{"compound": "Pd2Pt(001) surface", "space_group": "I4/mmm", "system": "11.9 Å slab", "method": "PBEsol", "calculated band gap E_g [eV]": 0.0}
{"compound": "HfSSe", "space_group": "P3m1", "method": "PBE0@PBE", "calculated band gap E_g [eV]": 2.0}
{"compound": "PbSnGeSi3N8", "space_group": "Pm", "method": "HSE06@PBE", "calculated band gap E_g [eV]": 2.3}
{"compound": "CsRbTl2Cl6", "space_group": "F-43m", "method": "HSE06@PBE", "calculated band gap E_g [eV]": 1.6}
{"compound": "tantalum diarsenide (TaAs2)", "space_group": "C2/m", "system": "(100)-oriented surface, 16.2 Å slab", "method": "PBEsol", "calculated band gap E_g [eV]": 0.0}
{"compound": "LiNaSiH6", "space_group": "F-43m", "method": "LDA", "calculated band gap E_g [eV]": 1.2}
{"compound": "PdSn", "space_group": "Pnma", "system": "(010) surface, 8.0 Å film", "method": "PBE", "calculated band gap E_g [eV]": 0.0, "measured": "bulk PdSn (B31, Pnma): band gap 0 eV (a metal, no gap)"}
{"compound": "tin dioxide (SnO2)", "space_group": "P3_121", "method": "HSE06@PBE", "calculated band gap E_g [eV]": 3.3, "measured": "SnO2 (rutile, P42/mnm): band gap 3.5 eV"}
{"compound": "HfZnO3", "space_group": "R3c", "method": "mBJ", "calculated band gap E_g [eV]": 5.6}
{"compound": "WSSe", "space_group": "P-3m1", "system": "sheet, 1 layer", "method": "HSE06", "calculated band gap E_g [eV]": 2.4, "measured": "WSSe (P3m1): optical gap 1.89 eV (film, 1 layer, 4 K, reflectance contrast and photoluminescence)"}
{"compound": "w-boron nitride", "space_group": "P6_3mc", "method": "GW (G0W0 from PBE)", "calculated band gap E_g [eV]": 6.7, "measured": "BN (hexagonal layered, P63/mmc): band gap 6.08 eV (two-photon excitation spectroscopy)"}
{"compound": "Te2Se(100) surface", "space_group": "C2", "system": "7.2 Å slab", "method": "HSE03", "remark": "doubtful: the k-points may have missed a band edge, or a crossing of bands", "calculated band gap E_g [eV]": 1.2}
{"compound": "PtSrGe3(100) surface", "space_group": "I4mm", "system": "4.5 Å slab", "method": "PBEsol", "calculated band gap E_g [eV]": 0.0, "measured": "bulk PtSrGe3 (BaNiSn3 type, I4mm): band gap 0 eV (a metal, no gap)"}
{"compound": "AlB3N2P2", "space_group": "Cm", "method": "r2SCAN", "calculated band gap E_g [eV]": 1.1}
{"compound": "vacancy-ordered double perovskite rubidium hexachloropalladate", "method": "HSE06", "calculated band gap E_g [eV]": 2.3}
{"compound": "CaH2O2", "space_group": "P-3m1", "system": "freestanding sheet, 3-layer-thick film", "method": "HSE06@PBE", "calculated band gap E_g [eV]": 5.3}
{"compound": "InBi2SbS6", "space_group": "Cm", "system": "freestanding sheet, 2-layer-thick film", "method": "PBE+D3", "calculated band gap E_g [eV]": 1.0}
{"compound": "InGa2Al3P3As3", "space_group": "Cm", "method": "HSE06@PBE", "calculated band gap E_g [eV]": 2.1}
{"compound": "NiCoSi4(100) surface", "space_group": "P4/nmm", "system": "3.8 Å slab", "method": "LDA", "calculated band gap E_g [eV]": 0.0}
{"compound": "GaInB2N4", "space_group": "Pm", "method": "PBE", "calculated band gap E_g [eV]": 1.8}
{"compound": "hexagonal gallium(II) sulfide", "method": "PBE0@PBE", "calculated band gap E_g [eV]": 2.9, "measured": "band gap 2.5 eV"}
{"compound": "indium monosulfide (InS)", "space_group": "P6_3/mmc", "method": "WC", "calculated band gap E_g [eV]": 0.7, "measured": "InS (orthorhombic, Pnnm): band gap 2.11 eV (single crystal, 10 K, optical absorption)"}
{"compound": "AlBiSc2O6", "space_group": "R-3", "method": "GW (G0W0 from PBE)", "calculated band gap E_g [eV]": 4.1}
{"compound": "L12 FeNi3(111) surface", "space_group": "Pm-3m", "system": "6.1 Å slab", "method": "revPBE", "calculated band gap E_g [eV]": 0.0}
{"compound": "stishovite (SiO2)", "space_group": "P42/mnm", "system": "(001) surface, 6.7 Å film", "method": "HSE06@PBE", "calculated band gap E_g [eV]": 4.3, "measured": "bulk SiO2 (P42/mnm): optical gap 8.75 eV (single crystal, 290 K, optical absorption threshold)"}
{"compound": "Ga3PAsSb", "space_group": "Cm", "method": "PBE0@PBE", "calculated band gap E_g [eV]": 1.8}
{"compound": "2H-tin disulfide", "space_group": "P-3m1", "system": "freestanding sheet, 1-layer", "method": "optB88-vdW", "calculated band gap E_g [eV]": 1.5, "measured": "SnS2 (P-3m1): band gap 2.27 eV (monolayer)"}
{"compound": "Al2GaIn2P5(11-20) surface", "space_group": "R3m", "system": "8.0 Å slab", "method": "r2SCAN0+D4", "calculated band gap E_g [eV]": 2.9}
{"compound": "Zn4TeSSe2", "space_group": "Pm", "method": "r2SCAN", "calculated band gap E_g [eV]": 1.3}
{"compound": "YSiGeTaO8", "space_group": "I-4m2", "method": "HSE06@PBE", "calculated band gap E_g [eV]": 5.3}
{"compound": "InGa2N3", "space_group": "P-3m1", "method": "revPBE", "calculated band gap E_g [eV]": 0.6}
{"compound": "tungsten dioxide (WO2)", "space_group": "R3m", "system": "freestanding sheet, 1-layer", "method": "PBE", "calculated band gap E_g [eV]": 1.4}